First-principles data

formula; symmetry; system; observed; theory; remark; result
S; C2/m; -; S (Fddd): highest zone-centre phonon 477 cm⁻¹ (the highest of the modes with A_g symmetry, below 20 K, by vibrational spectroscopy); DFT-LDA; without LO-TO splitting; highest-frequency Γ mode without LO–TO splitting 730 cm⁻¹
TiNBr; R-3m; -2% uniaxial strain along [11-20]; -; optB88-vdW; without LO-TO splitting; highest-frequency Γ mode without LO–TO splitting 608 cm⁻¹
Ba₂Cd₂Au₄ZnHg; C222; -; -; PET-MAD-S 1.6 (machine-learned potential); without LO-TO splitting; highest-frequency Γ mode without LO–TO splitting 139 cm⁻¹
α-BeI₂; -; -; -; DD-PBE0; -; calculated band gap 5.63 eV